Simulation summary

We ran PBEsol+DMFT on hexagonal TiSe (titanium selenide) (P-6m2) and found that its largest lasting magnetic moment of any d shell in the paramagnetic regime is 0.082 μ_B, its maximum equal-time d-shell moment is 1.615 μ_B and its quasiparticle mass enhancement is 1.210.

We ran evGW0@PBEsol on trigonal Ga8Se5S3 (P3m1) and found that its computed energy gap is 2.21 eV.

We ran M05 on 15R-ZnS (R3m) (+2.25% shear strain between [1-100] and [11-20]) and found that its computed energy gap is 4.32 eV. Measurements on unstrained ZnS (phase not stated) find a band gap of 3.66 eV (300 K).

When tetragonal Nb-Au compound Nb3Au2 (I4/mmm) (+1% isotropic strain within the (001) plane) is calculated with DFT-HSE06, the computed energy gap is 0.00 eV.

When cubic Mn-Ir-Co-Sn compound MnIrCoSn (F-43m) (under uniaxial strain of -1% in the [110] direction) is calculated with DFT-r2SCAN, the net magnetization is 1.27 μ_B/atom.

We ran rev-vdW-DF2 on 2H-PbI2 (P-3m1) (remark: without LO-TO splitting) and found that its highest-frequency Γ mode without LO–TO splitting is 110 1/cm. Measurements on PbI2 (P-3m1) find a highest zone-centre phonon of 93.97 cm⁻¹ (film, Raman spectroscopy).

We ran DFT-r2SCAN on CsPbInBr5Cl (P1) (at 1.5 GPa) and found that its atomic volume is 31.9 A^3/atom.

We ran PBEsol+DMFT on orthorhombic Al-Ru-Co-Cu compound Al4Ru2CoCu (Amm2) and found that its computed energy gap is 0.00 eV.

When CrS (P63/mmc) is calculated with DFT-r2SCAN (remark: not the ground state), the theoretical density is 4.188 g/cm³, the average nearest-neighbor distance ⟨dNN⟩ is 2.555 Å, the unit cell dimension a is 3.574 Å, the c lattice constant is 6.025 Å and the mean distance d_avg of the 6 nearest atoms from the Cr site is 2.555 Å. Measurements on CrS (P63/mmc) find a density of 4.85 g/cm³ (hexagonal) and a = 3.455, c = 5.766 Å (NiAs type).

When triclinic Pt-Pd-Co compound Pt4PdCo7 (P-1) is calculated with PET-OMat-S (machine-learned potential), the lowest q = 0 optical phonon frequency ν_opt (minus sign if imaginary) is 72.78 1/cm.

When orthorhombic Rb2GeClBr3 (Immm) is calculated with DFT-PBEsol, the K0 is 19 GPa.

When hexagonal Zr4RuAlC2 (zirconium ruthenium aluminum carbide) (P-6m2) is calculated with MS1, the near-Fermi-level density of states (DOS, window half-width ≈ 0.2 eV) is 0.599 states/eV per atom.

When cubic VCa6SO7 (F-43m) is calculated with DFT-PBEsol, the formation energy from the elements is -2.66 eV atom⁻¹.

When tetragonal Mg-Mn-Zn compound MgMnZn (P4/nmm) is calculated with PET-OMat-S (machine-learned potential) (remark: doubtful: it relaxed to a cell whose proportions differ from the given one's by over 8%), the lowest q = 0 optical phonon frequency ν_opt (minus sign if imaginary) is 91.31 1/cm.

When monoclinic Ge2Bi2Te5 (Cm) is calculated with DFT (LDA), the computed minimum direct band gap is 0.354 eV.

When orthorhombic Hf3BN2 (Immm) is calculated with DFT-PBEsol, the formation energy from the elements is -1.58 eV atom⁻¹.